When scheelite-type CaMoO4 [I41/a] is calculated with MS2, the unit cell dimension a is 5.227 Å and the cell length c is 11.385 Å. As measured, it has a = 5.23, c = 11.44 Å. We ran r2SCAN on YFe3 [R-3m] and found that its volume per atom is 15.8 A^3/atom. When hcp Ho [P63/mmc] is calculated with RPBE, the elastic stiffness constant C33 is 81.3 GPa, the elastic stiffness constant C44 is 26.6 GPa and the elastic stiffness constant C66 is 27.1 GPa. In experiments on it, the C33 is 81.1 GPa (hcp, 300 K) and the C44 is 26.1 GPa (hcp, 300 K). When Mn3B4 [Immm] is calculated with r2SCAN0, the unit cell dimension a is 3.032 Å, the b lattice parameter is 3.378 Å and the cell length c is 13.327 Å. In experiments on it, a = 2.96, b = 3.032, c = 12.86 Å (diffraction, on the paper's own axes). We ran r2SCAN+rVV10 on monoclinic NiP2 [C2/c] and found that its unit cell dimension a is 6.413 Å, its b lattice parameter is 5.571 Å, its cell length c is 5.589 Å and its unit-cell angle β is 119.30 degrees. Experiment gives it a = 6.374, b = 5.616, c = 5.629 Å (single crystal, 100 K, single-crystal X-ray diffraction, on the paper's own axes). We ran r2SCAN on monoclinic GaCl3 [C2/m] and found that its cohesion energy is 3.00 eV per atom. Experimentally, GaCl3 (phase not stated) has a cohesive energy of 2.97 eV per atom (heats of formation). We ran MS2 on rutile CrO2 [P42/mnm] and found that its Cr spin moment is 1.75 Bohr magnetons. When wurtzite CdS [P63mc] is calculated with OFR2, the elastic stiffness constant C33 is 92.3 GPa, the elastic stiffness constant C44 is 14.0 GPa and the elastic stiffness constant C66 is 15.6 GPa. Experiment gives CdS (P63mc) a C33 of 93.8 GPa (hexagonal, class 6mm), a C44 of 15.04 GPa (hexagonal, single crystal, constant electric field) and a C66 of 16.3 GPa (wurtzite, single crystal). We ran LAK on tetragonal SrFe2As2 [I4/mmm] and found that its volume per atom is 21.1 A^3/atom. In experiments on SrFe2As2 (I4/mmm), the volume is 19.04 Å³/atom (diffraction). We ran HSEsol on α-SnO [P4/nmm] and found that its theoretical direct band gap is 2.61 eV. Measurements on SnO (P4/nmm) find a smallest direct gap of 2.27 eV. We ran PBE on tetragonal MnNi [P4/mmm] (remark: in its own antiferromagnetic order) and found that its magnetic moment is 0.00 μB per atom. We ran LDA on ferruccite (NaBF4) and found that its volume per atom is 10.8 A^3/atom. Measurements on NaBF4 (Cmcm) find a volume of 12.11 Å³/atom (diffraction). We ran PBEsol on spinel FeV2O4 and found that its volume per atom is 10.2 A^3/atom. Experimentally, it has a volume of 10.79 Å³/atom (diffraction). We ran revPBE+D3 on FeSi-type MnSi and found that its volume per atom is 11.0 A^3/atom. Experimentally, MnSi (P213) has a volume of 11.82 Å³/atom (diffraction). We ran r2SCANh on orthorhombic CsHoZnTe3 [Cmcm] (r2SCAN+rVV10 optimized structure) (remark: 4f levels left out) and found that its theoretical energy gap is 2.22 eV. Measurements on it find a band gap of 2.12 eV (approximate value). When tetragonal zircon BiVO4 is calculated with LDA, the elastic stiffness constant C33 is 304 GPa, the elastic stiffness constant C44 is 36.2 GPa and the elastic stiffness constant C66 is 8.7 GPa.